DFT results

Q: What does DD-r2SCANH give for Hf2 S4 Se2 Sn1 (P-3m1) (+1.8% shear strain between [0001] and [1-100])?
A: The theoretical direct gap E_g,dir is 2.009 eV.

Task: estimate the SCAN0 result for cubic antiperovskite Ca3GeO (Pm-3m) (+1.5% uniaxial strain along [001]).
Answer: theoretical direct gap E_g,dir 1.284 eV, E(ε) − E(0) 1.690 meV atom⁻¹ and applied uniaxial stress (σ > 0 for tension) 1.762 GPa
As measured, Ca3GeO (Imma) has an optical gap of 0.8 eV (from a Tauc plot for a direct gap, at room temperature, by diffuse reflectance, on a pressed powder).

Task: estimate the BLYP result for Bi1 O1 Se1 (I4/mmm) (+2% uniaxial strain along [001]).
Answer: theoretical direct gap E_g,dir 0.613 eV

Q: What does r²SCAN give for Ba2 F1 O3 Sc1 (P4/nmm)?
A: The theoretical direct gap E_g,dir is 4.188 eV.

Q: What does GW (G₀W₀@HSE06) give for Al1 O3 Pb1 (P-31m)?
A: The theoretical direct gap E_g,dir is 1.658 eV.

Task: estimate the r2SCAN+SOC result for M-YTaO4 (C2/c) (+3% uniaxial strain along [100]).
Answer: theoretical direct gap E_g,dir 4.896 eV
In the lab, unstrained YTaO4 (C2/c) shows an optical gap of 5.0 eV (single crystal, absorption edge from Tauc plots of polarized transmittance).

Q: What does r2SCAN0 give for ordered In0.5Ga0.5N (I-42d) (-1% biaxial strain in the (001) plane)?
A: The theoretical direct gap E_g,dir is 2.441 eV.
Measurements on In0.5Ga0.5N (alloy, wurtzite, P63mc) find a band gap of 1.75 eV (film, 295 K, optical absorption).

Q: What does SCAN give for Sr2SSe (R3m)?
A: The theoretical direct gap E_g,dir is 3.193 eV.

Task: estimate the r2SCANh result for delafossite copper gallium oxide (at 2.5 GPa).
Answer: theoretical direct gap E_g,dir 3.377 eV
As measured, CuGaO2 (Pna21) at ambient pressure has a band gap of 1.47 eV (powder, diffuse reflectance absorption edge).

Task: estimate the TPSSh result for Cd3 Hg2 Mg1 Te6 (P3m1) (+1.2% uniaxial strain along [1-100]).
Answer: theoretical direct gap E_g,dir 0.774 eV

Q: What does HSE give for GeSiC2 (R3m) (on the lattice of TiSiC2)?
A: The theoretical direct gap E_g,dir is 3.639 eV.

Task: estimate the r²SCAN result for Br4 In1 Na2 Tl1 (P2/m) (-1.5% uniaxial strain along [100]).
Answer: theoretical direct gap E_g,dir 3.107 eV

Q: What does HSE06+D3(BJ) give for Pt1 S1 Se3 Zr1 (P3m1)?
A: The theoretical direct gap E_g,dir is 0.991 eV.

Q: What does AM05+U give for ordered Cd0.4Hg0.4Zn0.2Te (Imm2) (remark: doubtful: the gap is so narrow that the bands may be crossed or inverted)?
A: The theoretical direct gap E_g,dir is 0.070 eV.

Q: What does HSE give for ordered Cd0.25Zn0.75Te (P-4m2) (+1.6% biaxial strain in the (001) plane, other dimensions held)?
A: The theoretical direct gap E_g,dir is 1.854 eV.

Task: estimate the MS2 result for Al1 Be4 Ir1 (F-43m).
Answer: theoretical direct gap E_g,dir 1.191 eV

Q: What does DSH give for IGZO (R3m) (at 4 GPa)?
A: The theoretical direct gap E_g,dir is 4.268 eV.
Experiment gives InGaZnO4 (R-3m) at ambient pressure a band gap of 3.5 eV (single crystal).

Task: estimate the HSEsol result for zinc silicate (I-42m) (at 6 GPa).
Answer: theoretical direct gap E_g,dir 5.222 eV
As measured, Zn2SiO4 (willemite, R-3) at ambient pressure has a band gap of 5.4 eV.

Task: estimate the GGA-PBEsol result for Ag4TeS7 (P1) (+2.4% biaxial strain in the (001) plane).
Answer: theoretical direct gap E_g,dir 0.960 eV

Q: What does DD-PBE0 give for Cs1 H1 I1 Rb3 Te1 (Imm2)?
A: The theoretical direct gap E_g,dir is 3.901 eV.

Q: What does LDA (VWN) give for tin monosulfide (Cmc21) (-3% biaxial strain in the (001) plane)?
A: The theoretical direct gap E_g,dir is 1.140 eV.
In the lab, unstrained SnS (alpha-SnS, orthorhombic Pnma) shows a smallest direct gap of 1.3 eV (single crystal, 300 K, spectroscopic ellipsometry).

Q: What does HSE give for iridium pernitride (P21/c) (-1.5% uniaxial strain along [100])?
A: The theoretical direct gap E_g,dir is 1.860 eV, the E(ε) − E(0) is 5.283 meV atom⁻¹ and the applied uniaxial stress (σ > 0 for tension) is -12.65 GPa.

Task: estimate the r²SCAN result for Cd2 S3 Se3 Zn4 (P3m1).
Answer: theoretical direct gap E_g,dir 1.200 eV

Task: estimate the B1WC result for ordered Cd0.8Zn0.2S (I-4m2).
Answer: theoretical direct gap E_g,dir 2.121 eV

Task: estimate the HSE result for Mg6 O8 Zr1 (Fm-3m).
Answer: theoretical direct gap E_g,dir 6.270 eV

Task: estimate the B3LYP result for Hg1 S2 Sn1 (P3m1) (+0.5% uniaxial strain along [11-20]).
Answer: theoretical direct gap E_g,dir 1.889 eV

Task: estimate the GW (G₀W₀@PBEsol) result for Sn2O3 (C2/m) (+2% biaxial strain in the (001) plane, other dimensions held).
Answer: theoretical direct gap E_g,dir 3.047 eV

Task: estimate the HSE result for NaRb2TeF (P4/mmm).
Answer: theoretical direct gap E_g,dir 2.137 eV

Q: What does HSE give for Ba2 Bi1 La1 O6 (R-3)?
A: The theoretical direct gap E_g,dir is 3.987 eV.
Experiment gives Ba2 Bi1 La1 O6 (monoclinic double perovskite, C2/m) an optical gap of 1.77 eV (powder, diffuse reflectance).

Task: estimate the HSE result for As1 In5 N1 P3 (Imm2) (-3% uniaxial strain along [100], other dimensions held).
Answer: theoretical direct gap E_g,dir 0.465 eV

Q: What does HSE give for ordered Sr0.75Ca0.25O (Pm-3m) (+1% uniaxial strain along [001], other dimensions held)?
A: The theoretical direct gap E_g,dir is 4.822 eV, the E(ε) − E(0) is 0.724 meV atom⁻¹ and the applied uniaxial stress (σ > 0 for tension) is 1.729 GPa.

Q: What does PBE0-1/3 give for Ge1 Si4 Sn1 (P3m1) (at 1 GPa)?
A: The theoretical direct gap E_g,dir is 2.039 eV.